First-principles data

DFT-r2SCAN gives MgTiCo₆C₂ (P4/mmm) an elastic modulus C44 of 86.24 GPa.
PET-OMat-S (machine-learned potential) gives Sn₅Ge₇ (P3) an elastic modulus C44 of 26.02 GPa.
SevenNet-l3i5 (machine-learned potential) gives BaYAs (I4/mmm) an elastic modulus C44 of 13.80 GPa.
PET-OMat-S (machine-learned potential) predicts that TiMoRu2 (P4/mmm) has an elastic modulus C44 of 121.2 GPa.
PET-OMAD-S (machine-learned potential) predicts that ZnSiN₂ (R3m) has an elastic modulus C44 of 74.80 GPa, a ν_VRH of 0.284, a longitudinal wave speed c_L in a polycrystal of 7.934 km s⁻¹, a polycrystalline shear wave velocity of 4.355 km s⁻¹ and a Debye temperature (elastic) of 660.8 K.
MACE-MPA-0 (machine-learned potential) gives CsGeI₂Br (P4/mmm) an elastic modulus C44 of 9.68 GPa, a ν_VRH of 0.261, a longitudinal wave speed c_L in a polycrystal of 2.858 km s⁻¹, a polycrystalline shear wave velocity of 1.626 km s⁻¹ and a Debye temperature (elastic) of 155.8 K.
As measured, V (Im-3m) has a C44 of 43 GPa (bcc, single crystal, 300 K, adiabatic), a Poisson's ratio of 0.36 (293 K), a longitudinal speed of sound of 6015 m/s (bcc, polycrystal), a transverse speed of sound of 2775 m/s (polycrystal) and a Debye temperature of 390 K (bcc, mean value). DFT-r2SCAN predicts that bcc V has an elastic modulus C44 of 16.55 GPa, a ν_VRH of 0.427, a longitudinal wave speed c_L in a polycrystal of 6.052 km s⁻¹, a polycrystalline shear wave velocity of 2.162 km s⁻¹ and a Debye temperature (elastic) of 309.0 K.
DFT-PBE predicts that CuAu-ordered Ga₂SbAs (P4̄m2) has an elastic modulus C44 of 40.60 GPa, a ν_VRH of 0.238, an empirical-model Hv of 4.918 GPa, a longitudinal wave speed c_L in a polycrystal of 4.267 km s⁻¹, a polycrystalline shear wave velocity of 2.502 km s⁻¹ and a Debye temperature (elastic) of 275.9 K.
DFT-r2SCAN gives L12 NbCo3 (Pm-3m) an elastic modulus C44 of 175.9 GPa, a ν_VRH of 0.263, a longitudinal wave speed c_L in a polycrystal of 6.855 km s⁻¹, a polycrystalline shear wave velocity of 3.889 km s⁻¹ and a Debye temperature (elastic) of 567.5 K.
In experiments on Pd (Fm-3m), the C44 is 71.73 GPa (single crystal, 300 K). optB86b-vdW predicts that fcc Pd has an elastic modulus C44 of 70.94 GPa.
SevenNet-l3i5 (machine-learned potential) predicts that GaAlS3 (R-3) has an elastic modulus C44 of 17.88 GPa, a ν_VRH of 0.362, a longitudinal wave speed c_L in a polycrystal of 5.979 km s⁻¹, a polycrystalline shear wave velocity of 2.782 km s⁻¹ and a Debye temperature (elastic) of 355.2 K.
SevenNet-0 (machine-learned potential) predicts that La₂PbSnO₆ (R3̄) has an elastic modulus C44 of 28.83 GPa, a ν_VRH of 0.309, a longitudinal wave speed c_L in a polycrystal of 4.274 km s⁻¹, a polycrystalline shear wave velocity of 2.248 km s⁻¹ and a Debye temperature (elastic) of 293.7 K.
PET-MAD-S 1.6 (machine-learned potential) gives In₂AlP₂As (P3m1) an elastic modulus C44 of 28.42 GPa, a ν_VRH of 0.292, an empirical-model Hv of 4.831 GPa, a longitudinal wave speed c_L in a polycrystal of 4.975 km s⁻¹, a polycrystalline shear wave velocity of 2.697 km s⁻¹ and a Debye temperature (elastic) of 307.4 K.
PET-MAD-S 1.6+D3(BJ) (machine-learned potential) predicts that InSbSeTe₂ (R3m) has an elastic modulus C44 of 7.35 GPa.
DFT-PBE predicts that Cd₂HgTe₃ (P3m1) has an elastic modulus C44 of 9.70 GPa, a ν_VRH of 0.347, a longitudinal wave speed c_L in a polycrystal of 2.850 km s⁻¹, a polycrystalline shear wave velocity of 1.380 km s⁻¹ and a Debye temperature (elastic) of 139.7 K.
GFN1-xTB (tight binding) predicts that SiGe (R3̄m) has an elastic modulus C44 of 36.06 GPa, a ν_VRH of 0.281, an empirical-model Hv of 6.045 GPa, a longitudinal wave speed c_L in a polycrystal of 6.021 km s⁻¹, a polycrystalline shear wave velocity of 3.320 km s⁻¹ and a Debye temperature (elastic) of 387.2 K.